Calculated properties

Formula	Symmetry	System	Method	Remark	Result	expt.
Pt3PdCoNiSi6	Pm, no. 6	-	LDA	-	DOS within ~0.4 eV of EF 0.173 states/eV per atom	-
PtSi2	Fm-3m, no. 225	-	OFR2	-	average volume per atom 15.9 Å³ per atom	-
TaS2	-	two-dimensional structure, bilayer, parallel stacking, S above a hollow site	r2SCAN	-	DOS within ~0.2 eV of EF 0.761 states/eV per atom	-
Ge4SPoTe2	Fmm2, no. 42	-	PET-MAD-S 1.6 (machine-learned potential)	-	average volume per atom 27.3 Å³ per atom	-
LiLuPdSi	F-43m	-	TPSS	-	average electron effective mass 0.39 m₀	-
PtAuAl	Cmmm, no. 65	periodic 1/1 multilayer	PBEsol	doubtful: it relaxed to a cell whose proportions differ from the given one's by over 8%	shear modulus (VRH average) 38.38 GPa; Hill Young's modulus EH 107.5 GPa; Hill-averaged Poisson ratio 0.401; polycrystalline longitudinal elastic wave velocity vl 3.924 km/s; polycrystalline transverse sound velocity 1.597 km/s; ΘD (elastic) 216.3 K	-
NiCo3Al2	P4/mmm	-	PBEsol+DMFT	-	highest long-lived on-site d-electron moment in the paramagnetic (PM) phase 0.497 Bohr magnetons; largest unscreened (instantaneous) d-shell local moment 1.458 Bohr magnetons; ratio of the quasiparticle effective mass to the band mass 1.971	-
MgAuB4	P6/mmm, no. 191	periodic 2/2 multilayer	r2SCAN	-	DOS within ~0.4 eV of EF 0.247 states/eV per atom	-
WV4	I4/m, no. 87	-	PBEsol	-	heat of formation -0.03 eV atom⁻¹	-
SrAuAs	P63/mmc, no. 194	-	r2SCAN	-	a-axis length 4.487 Å; lattice parameter c 8.538 Å; ρ_calc 8.019 g/cm3; nearest-neighbor distance averaged over all atoms 2.846 Å; average bond length from Sr to its 12 closest atoms 3.357 Å	-
ordered HfAuIn0.5Ga0.5	R3m, no. 160	periodic 2/2 multilayer	PET-MAD-S 1.6 (machine-learned potential)	-	bulk modulus B 125 GPa	-
ordered BaAl0.5Ga0.5SnH	P3m1, no. 156	periodic 2/2 multilayer	HSE06	-	average electron effective mass 0.30 m₀	-
ZrNi2SiGe	I4mm	1 + 1 superlattice	PBEsol	-	DOS within ~0.4 eV of EF 0.622 states/eV per atom	-
HfLi2Au2Hg	Cm, no. 8	-	HISS	-	DOS within ~0.4 eV of EF 0.288 states/eV per atom	-
ZrSnSi2O8	P2/c, no. 13	periodic 2/2 multilayer	r2SCAN	-	average bond length from Zr to its 8 closest atoms 2.208 Å; average bond length from Sn to its 8 closest atoms 2.202 Å	-
AuMnS2	P2/c, no. 13	-	optPBE-vdW	-	DOS within ~0.4 eV of EF 0.445 states/eV per atom; spin polarization near EF -65.86 %; largest atomic spin magnetic moment 1.976 Bohr magnetons	-
TiIrRh	P2/m, no. 10	periodic 1/1 multilayer	HSE06	-	DOS within ~0.4 eV of EF 0.441 states/eV per atom	-
Al2SeSCl2	Pm	-	rev-vdW-DF2	-	strong-absorption onset (α = 10 μm⁻¹) 4.250 eV; reflectance at 589 nm 14.49 %; index of refraction at 589 nm 2.229; extinction coefficient κ (λ = 589 nm) 0.000; index of refraction at 193 nm 1.865; extinction coefficient κ (λ = 193 nm) 1.523	-
TaNbFe	Fmmm, no. 69	-	r2SCAN	doubtful: the average over energy may be far from the value at the Fermi level itself, and can even change the other way	DOS within ~0.4 eV of EF 1.089 states/eV per atom	-
Ni2TeSe6	P-31m, no. 162	-	PBEsol	-	DOS within ~0.4 eV of EF 0.550 states/eV per atom	-
Fe3Ni3C2	P321, no. 150	periodic 1/1 multilayer	SevenNet-l3i5 (machine-learned potential)	-	average volume per atom 10.1 Å³ per atom	-
Sc3BiSe2	Immm, no. 71	-	PBEsol	-	average volume per atom 21.9 Å³ per atom	-
ordered Ba0.5Sr0.5CdBiH	P21/m, no. 11	periodic 2/2 multilayer	r2SCAN	doubtful	extinction coefficient κ (λ = 589 nm) 1.222	-
galena (PbS)	-	-	PBEsol	-	average volume per atom 25.7 Å³ per atom	volume 26.15 Å³/atom (diffraction)